Mg3N2 (Pn-3m, #224) was studied in HSE06, where its calculated band gap equals 2.24 eV. When Mg3N2 (anti-bixbyite, Ia-3) is measured, the band gap is 2.8 eV.
Within PBE, NiAs-type TiSb is found to have a bulk modulus of 91 GPa.
LuGaO3 (P63/mmc, #194) was studied in HSE06, where its calculated least direct gap equals 4.56 eV.
SrRh2As2 (P21/c) was studied in r2SCAN, where its density equals 7.28 g/cm³, its energy above competing phases equals -25 meV/atom, its cohesive energy equals 4.58 eV/atom and its states at Fermi level equals 0.32 per eV per atom.
Within PBE, Pt2ZrIn (Fm-3m, #225) is found to have a shear modulus of 23 GPa and a Young's modulus of 67 GPa.
WO3 (P63, #173) was studied in r2SCAN+D4, where its formation energy equals -2.28 eV/atom. In the lab, WO3 (P21/c) shows a formation enthalpy of -201.45 kcal/mol (298 K, yellow form).
Within r2SCAN+U+rVV10, VF2 (P21212, #18) (remark: the magnetic order is undecided) is found to have a net magnetic moment of 0.00 μB/atom.
KTh2S4Cl (I4/mcm) was studied in HSE06+D3, where its calculated band gap equals 2.03 eV.
CrO (C2, #5) (start: HSE06) was studied in DFT (HSE06), where its band gap of the HSE06 run from which G0W0 starts equals 2.99 eV.
Ag2SrSiS4 (I-42m) was studied in an optimally tuned hybrid with spin-orbit coupling, where its calculated band gap equals 2.24 eV. When Ag2SrSiS4 (I-42m) is measured, the band gap is 2.08 eV (tetragonal Ag2BaGeS4 type, powder, diffuse reflectance).
Within r2SCAN, LaCo2B3 (I4/mmm, #139) is found to have a net magnetic moment of 0.00 μB/atom.
Within HSE06, Ag2SO4 (Fddd, #70) is found to have a calculated least direct gap of 3.12 eV.
Within r2SCAN, Si (Pmmn, #59) is found to have a density of 2.21 g/cm³, an energy above competing phases of 69 meV/atom and a cohesive energy of 4.60 eV/atom. In experiments on Si (Fd-3m), the density is 2328 kg/m³ (300 K, n-type). In experiments on Si (diamond, Fd-3m), the cohesive energy is 4.64 eV per atom (0 K).
Within PBE, GdUO4 (I41/amd, #141) is found to have a volume of 13.1 Å³/atom.
Y7Pt3 (P63mc, #186) was studied in r2SCAN, where its largest atomic moment equals 0.21 μB, its magnetisation equals 0.11 T and its size of the spin polarisation at Fermi level equals 24 %.
Within a study of an altermagnet's splitting in HSE06 (with r2SCAN+U's k-mesh correction), CoF3 (C2/c) is found to have a mean altermagnetic splitting in HSE06 of 0.049 eV.
Within r2SCAN, harmonic, TlLaSe2 (R-3m) (element: Tl) is found to have a root-mean-square displacement of Tl along one axis at 298 K by r2SCAN of 0.166 Å.
Within constrained RPA (on r2SCAN's bands without spin), RbTiCl4 (Cmc21, #36) (bands: r2scan) is found to have a repulsion U in the frontier d bands by constrained RPA of 4.0 eV, a Hund's coupling J in the frontier d bands by constrained RPA of 0.40 eV, a ratio U/W of the frontier d bands by constrained RPA of 5.37 and a ratio of the cost of moving an electron between two ions to its orbitals' spread by hopping of 4.09.
Within r2SCAN, Na3VO4 (R3c, #161) is found to have a volume of 13.9 Å³/atom.
NaCaCl3 (Imm2, #44) (ion: Na, by: vacancy, directions: 1) was studied in a learned potential (on structures that it relaxed and DFT didn't), where its migration barrier for Na by vacancies, by a learned potential equals 0.45 eV.
Within PBE, MnNi2Cu (P4/mmm, #123) is found to have a formation energy of -0.05 eV/atom.
Within HSE06, NaLiSO4 (Cc, #9) is found to have a net magnetic moment of 0.00 μB/atom.
Within r2SCAN, CuMn2Cr2O8 (C2/m) is found to have a largest atomic moment of 2.55 μB, a magnetisation of 0.00 T and a lead of parallel spins over the best other order of -19 meV per magnetic atom.
Within r2SCAN+rVV10, AgRuF7 (P63mc, #186) is found to have a volume of 16.4 Å³/atom. As measured, AgRuF7 (P21/c) has a volume of 14.41 Å³/atom (diffraction).
Within PBE, LaRhSn (P-62m, #189) is found to have a density of 8.56 g/cm³, an energy above competing phases of -119 meV/atom, a cohesive energy of 5.25 eV/atom and a states at Fermi level of 0.88 per eV per atom.
Within PBE, Li2MnF4 (I4/mmm, #139) is found to have a net magnetic moment of 0.00 μB/atom.
Cs5Na4Ce3F18 (P21) was studied in r2SCAN+U, where its volume equals 19.3 Å³/atom.
Na2Zn (I4/mmm, #139) was studied in r2SCAN, where its calculated band gap equals 0.00 eV.
YbCoGa5 (P4/mmm, #123) was studied in r2SCAN, where its net magnetic moment equals 0.00 μB/atom.
Mn2ZnGa (P4/mmm, #123) was studied in PBE, where its density equals 7.60 g/cm³, its energy above competing phases equals 28 meV/atom, its cohesive energy equals 2.93 eV/atom and its states at Fermi level equals 0.55 per eV per atom.
Within PBEsol, quasi-harmonic to first order, KGaTeO5 (P-1, #2) is found to have a mean linear thermal expansion at 300 K by PBEsol of 14.2 10⁻⁶/K, a mean linear thermal expansion from 300 to 1000 K by PBEsol of 15.6 10⁻⁶/K and a mean Grüneisen parameter at 300 K by PBEsol of 1.00.
Cs2CrO4 (P-3m1, #164) was studied in PBE, where its volume equals 23.7 Å³/atom. Measurements on Cs2CrO4 (Pnma) find a volume of 20.71 Å³/atom (diffraction).